- trigonal Nb4S5Se3 (P3m1, No. 156): HISS calculated E_gap 0.0 eV
- Ga5P2Sb3 (I-4m2), on the lattice of Al5P2Sb3: DFT (LDA) calculated E_gap 0.0 eV; vs lab value: GaP0.40Sb0.60 (alloy, zinc blende, F-43m): band gap 1.04 eV (film, 300 K, spectroscopic ellipsometry)
- trigonal InAl3P3Bi (P3m1, No. 156), under an applied pressure of 1.5 GPa: hybrid DFT (HSE06) calculated E_gap 0.4 eV
- tetragonal Mo2RuRh3Si2 (I4mm, No. 107), uniaxial ε_[110] = -2.4%, ε⊥ = 0: vdW-DF2 calculated E_gap 0.0 eV